Q: What does SCAN+rVV10 give for SnCaCl6 (space group R-3)?
A: The volume is 25.7 Å³ per atom.

Q: What does DFT-PBEsol give for MgCdZn4O6 (space group P3)?
A: The volume is 12.5 Å³ per atom.

Q: What does DFT-r2SCAN give for CePt4In (space group F-43m)?
A: The volume is 18.4 Å³ per atom.

Task: estimate the DFT-PBEsol result for NbFeF6 (space group Fm-3m) (ferromagnetic (311) sheets with alternating magnetization).
Answer: volume 16.0 Å³ per atom
Experiment gives NbFeF6 (R-3) a volume of 14.92 Å³/atom (diffraction).

Task: estimate the r²SCAN+D3(BJ) result for C2H3N (space group P21/c) (at 1.5 GPa).
Answer: volume 8.8 Å³ per atom
Measurements on C2H3N (P21/c) at ambient pressure find a volume of 9.72 Å³/atom (293 K, diffraction).

Task: estimate the DFT-PBEsol result for Ga10Cu3FeBa2 (space group Cm) (at a pressure of 5 GPa).
Answer: volume 17.0 Å³ per atom

Q: What does r²SCAN+D3(BJ) give for Ca7Bi3O2 (space group I4/mmm) (+1.6% biaxial strain in the (001) plane)?
A: The volume is 24.8 Å³ per atom.

Task: estimate the DFT-r2SCAN result for Ba2P2O5 (space group P4/mmm).
Answer: volume 13.8 Å³ per atom

Q: What does DFT-r2SCAN give for InMoOF2 (space group P4/mmm)?
A: The volume is 14.6 Å³ per atom.

Q: What does DFT-HSE06 give for Ta2WMo6 (space group C2/m) (-2% uniaxial strain along [001])?
A: The volume is 15.8 Å³ per atom.

Task: estimate the DFT-PBEsol result for LiCu3 (space group Pm-3m).
Answer: volume 11.6 Å³ per atom

Q: What does r²SCAN+SOC give for Pb3Pd2Hf3 (space group P-62m)?
A: The volume is 21.1 Å³ per atom.

Task: estimate the DFT-PBEsol result for VPt3 (space group Pm-3m) (+1% biaxial strain in the (001) plane).
Answer: volume 14.6 Å³ per atom
When unstrained VPt3 (Pm-3m) is measured, the volume is 14.49 Å³/atom (diffraction).

Q: What does PET-OMat-S (machine-learned potential) give for C15 W2Hf?
A: The volume is 18.4 Å³ per atom.
Measurements on it find a volume of 18.16 Å³/atom (diffraction).

Task: estimate the LAK result for Al2GaPdIr2Hf3 (space group Amm2).
Answer: volume 17.3 Å³ per atom

Task: estimate the PET-OMat-S (machine-learned potential) result for Ti3HfO8 (space group Immm).
Answer: volume 11.2 Å³ per atom

Q: What does DFT-PBEsol give for Al2ZnCo (space group Cmcm)?
A: The volume is 13.4 Å³ per atom.

Task: estimate the DFT-PBEsol result for In2BiLaO6 (space group Pmn21) (under biaxial strain of +0.5% in the (010) plane).
Answer: volume 13.9 Å³ per atom

Task: estimate the DFT-PBEsol result for Be4HgS5 (space group I-4).
Answer: volume 15.9 Å³ per atom

Q: What does rVV10 give for C6H12N2O8 (space group P-1)?
A: The volume is 8.8 Å³ per atom.
As measured, it has a volume of 8.99 Å³/atom (120 K, diffraction).

Task: estimate the DFT-PBEsol result for Hf3MoC4 (space group I4/mmm).
Answer: volume 11.6 Å³ per atom

Task: estimate the DFT-r2SCAN result for Pt2NiAg3 (space group C2/m).
Answer: volume 15.3 Å³ per atom

Task: estimate the MACE-MPA-0 (machine-learned potential) result for LiSe8 (space group Cm) (remark: doubtful: it relaxed to a cell whose proportions differ from the given one's by over 8%).
Answer: volume 28.6 Å³ per atom

Q: What does PET-OMat-S (machine-learned potential) give for Fe2PrC2 (space group I4/mmm)?
A: The volume is 12.2 Å³ per atom.

Task: estimate the DFT-PBEsol result for NaGeBiTe3 (space group P3m1) (-1% uniaxial strain along [0001]).
Answer: volume 29.7 Å³ per atom

Task: estimate the vdW-DF3-opt1 result for P (space group P42/mnm).
Answer: volume 17.4 Å³ per atom
In the lab, P (Cmce) shows a volume of 19.03 Å³/atom (293 K, diffraction).

Task: estimate the MACE-MPA-0 (machine-learned potential) result for Pt3Co (space group Pm-3m) (+1.5% [110] uniaxial strain).
Answer: volume 14.8 Å³ per atom
Measurements on unstrained Pt3Co (Pm-3m) find a volume of 14.06 Å³/atom (diffraction).

Task: estimate the DFT (LDA) result for RuCoIrTi (space group F-43m) (remark: doubtful).
Answer: volume 13.2 Å³ per atom

Task: estimate the CHGNet 0.3.0 (machine-learned potential) result for AgPdHf (space group I4mm).
Answer: volume 18.1 Å³ per atom

Q: What does rVV10 give for C8H16N2O8S2 (space group P-1) (at a pressure of 3 GPa) (remark: doubtful: the cell isn't fully relaxed)?
A: The volume is 8.2 Å³ per atom.
In experiments on C8H16N2O8S2 (P-1) at ambient pressure, the volume is 9.32 Å³/atom (295 K, diffraction).

Task: estimate the PET-OMat-S (machine-learned potential) result for Ni9Hf2Mg (space group P4/mmm).
Answer: volume 12.6 Å³ per atom

Task: estimate the DFT-r2SCAN result for Ni2YbGe2 (space group I4/mmm).
Answer: volume 15.8 Å³ per atom